DFT results

SnZr2SiO8 (Cmm2)
functional: SevenNet-0+D3(BJ) (machine-learned potential)
remark: without LO-TO splitting
top zone-centre optical mode: 791 cm^-1

trigonal ordered Cd₀.₅Zn₀.₅Se₀.₅Te₀.₂₅S₀.₂₅ (P3m1)
functional: PBEsol
remark: without LO-TO splitting
top zone-centre optical mode: 304 cm^-1

Ag2Ni3 (R-3m)
functional: EAM (force field)
remark: without LO-TO splitting
top zone-centre optical mode: 276 cm^-1

trigonal lithium metaaluminate (LiAlO₂) (P3m1)
functional: PBE
remark: without LO-TO splitting
top zone-centre optical mode: 857 cm^-1

Sb2Te3 (R-3m)
functional: PBE+D3
remark: without LO-TO splitting
top zone-centre optical mode: 168 cm^-1
experiment: highest zone-centre phonon = 166.4 cm⁻¹ (Raman)

α-tin(II) oxide (P4/nmm), +0.8% strain applied along the [001] axis
functional: PBE+D3(BJ)
remark: without LO-TO splitting
top zone-centre optical mode: 452 cm^-1

hexagonal dipotassium peroxide (KO) (P6̄2m)
functional: PBEsol
remark: without LO-TO splitting
top zone-centre optical mode: 865 cm^-1
experiment: KO (Cmce): highest zone-centre phonon = 762 cm⁻¹ (powder, Raman)

1T-SnSe2 (P-3m1)
functional: PET-OMat-S+D3(BJ) (machine-learned potential)
remark: without LO-TO splitting
top zone-centre optical mode: 246 cm^-1

rhombohedral NaCrSe₂ (R3̄m), applied [0001]–[11̄00] shear of +3%
functional: PBEsol
remark: without LO-TO splitting
top zone-centre optical mode: 266 cm^-1

hexagonal NiCuAl₂ (P6̄m2)
functional: PBE
remark: without LO-TO splitting
top zone-centre optical mode: 336 cm^-1

monoclinic SnZnO₂ (P2₁/m)
functional: MACE-MPA-0+D3(BJ) (machine-learned potential)
remark: without LO-TO splitting
top zone-centre optical mode: 545 cm^-1

rhombohedral Cu₃Al₂S₆ (R3)
functional: SevenNet-l3i5 (machine-learned potential)
remark: without LO-TO splitting
top zone-centre optical mode: 424 cm^-1

cubic Cs₂AgScCl₆ (Fm3̄m)
functional: r2SCAN
remark: without LO-TO splitting
top zone-centre optical mode: 296 cm^-1

tetragonal KLaSn₂O₆ (P4/mmm)
functional: CHGNet 0.3.0 (machine-learned potential)
remark: without LO-TO splitting
top zone-centre optical mode: 654 cm^-1

wurtzite indium monoantimonide (P6₃mc)
functional: r2SCAN
remark: without LO-TO splitting
top zone-centre optical mode: 176 cm^-1
experiment: InSb (zinc blende, F-43m): highest zone-centre phonon = 180 cm⁻¹ (Raman spectroscopy)

tetragonal BaIn₂ (P4/nmm), -3% strain applied along the [110] axis
functional: PBEsol
remark: without LO-TO splitting
top zone-centre optical mode: 133 cm^-1

delta-hafnium(III) nitride, (001) plane strained biaxially by +2.25%, remaining dimensions unchanged
functional: PBE
remark: without LO-TO splitting
top zone-centre optical mode: 476 cm^-1

monoclinic Sc₅InN₆ (P2/m)
functional: MACE-MPA-0 (machine-learned potential)
remark: without LO-TO splitting
top zone-centre optical mode: 626 cm^-1

orthorhombic ordered Ge₀.₁₂₅Si₀.₈₇₅ (Pmm2)
functional: LDA
remark: without LO-TO splitting
top zone-centre optical mode: 512 cm^-1

cuprite (dicopper oxide), (001) plane strained biaxially by +2.4%, remaining dimensions unchanged
functional: MACE-MPA-0 (machine-learned potential)
remark: without LO-TO splitting
top zone-centre optical mode: 548 cm^-1
experiment: unstrained Cu2O (Pn-3m): highest zone-centre phonon = 79 meV (Γ4- (Γ15-) mode)

Mn3AsC (Pm-3m)
functional: MACE-MPA-0 (machine-learned potential)
remark: not the ground state; without LO-TO splitting
top zone-centre optical mode: 555 cm^-1

NbWS₄, two-dimensional crystal, ε_biax = +1.5% in plane
functional: PBE
remark: without LO-TO splitting
top zone-centre optical mode: 380 cm^-1

TiSiO4 (Cmmm)
functional: RPBE+U
remark: without LO-TO splitting
top zone-centre optical mode: 811 cm^-1

tetragonal ordered Hf₀.₂₅Zr₀.₇₅S₂ (P4̄m2)
functional: MACE-MPA-0 (machine-learned potential)
remark: without LO-TO splitting
top zone-centre optical mode: 330 cm^-1

trigonal ordered Ge₀.₇₅Si₀.₂₅ (P3m1)
functional: PET-MAD-S 1.6 (machine-learned potential)
remark: without LO-TO splitting
top zone-centre optical mode: 392 cm^-1

orthorhombic Fe₉NiSn₂ (Cmmm)
functional: MACE-MPA-0 (machine-learned potential)
remark: without LO-TO splitting
top zone-centre optical mode: 234 cm^-1

rhombohedral ordered Mg₀.₅Zn₀.₅O (R3̄m), +1.2% strain applied along the [0001] axis
functional: PBE
remark: without LO-TO splitting
top zone-centre optical mode: 517 cm^-1

hexagonal CrNbS₄ (P6̄m2), under 2 GPa pressure
functional: rVV10
remark: doubtful; without LO-TO splitting
top zone-centre optical mode: 441 cm^-1

tetragonal germanium(IV) selenide (GeSe₂) (I4̄2d)
functional: PBE
remark: without LO-TO splitting
top zone-centre optical mode: 284 cm^-1

Pb2SeTe (R3m), on the lattice of Hg2SeTe
functional: PBE
remark: without LO-TO splitting
top zone-centre optical mode: 134 cm^-1

wurtzite zinc monoxide
functional: PW91
remark: without LO-TO splitting
top zone-centre optical mode: 539 cm^-1
experiment: highest zone-centre phonon = 551.7 cm⁻¹ (single crystal, 10 K, inelastic neutron scattering)

LaIrSi3 (I4mm), -2.25% biaxial strain in the (110) plane
functional: MACE-MPA-0 (machine-learned potential)
remark: without LO-TO splitting
top zone-centre optical mode: 385 cm^-1